First-principles data

formula & symmetry & case & theory & remark & result & experimental value \\
\hline
Y$_4$Te$_3$S$_4$ & C2/m, no. 12 & - & HSE & - & calculated smallest direct gap 2.188 eV & - \\
BeCdHgSe$_3$ & P3m1, no. 156 & (0001)-plane biaxial strain: -1% & MVS & - & calculated smallest direct gap 1.617 eV & - \\
C$_7$H$_7$BrN$_2$S & P-1, no. 2 & at 2 GPa & SCAN+rVV10 & - & calculated smallest direct gap 3.575 eV & - \\
C$_8$H$_{14}$O$_4$ & P1, no. 1 & (010)-plane biaxial strain: -1% & HSE06+D3(BJ) & doubtful: the cell may not be fully relaxed & calculated smallest direct gap 6.891 eV; hole mass (harmonic mean over directions) 3.333 m_e & - \\
C$_6$H$_4$BrNO & P2$_1$, no. 4 & at 1 GPa & DD-RSH-CAM & - & calculated smallest direct gap 3.835 eV & - \\
C$_7$H$_8$N$_2$O$_2$ & Cc, no. 9 & - & HSEsol & - & calculated smallest direct gap 2.728 eV & optical gap = 2.49 eV (powder, diffuse reflectance) \\
Na2Ta2Se3S & P3m1 & -1% biaxial strain in the (0001) plane & MGGAC & - & calculated smallest direct gap 1.472 eV & - \\
cubic barium silicide & - & at 4.5 GPa & r²SCAN & doubtful: the gap is so narrow that the bands may be crossed or inverted & calculated smallest direct gap 0.142 eV & BaSi2 (Pnma): smallest direct gap = 1.39 eV (film, 500 nm, 295 K, direct absorption edge from photocurrent spectrum) \\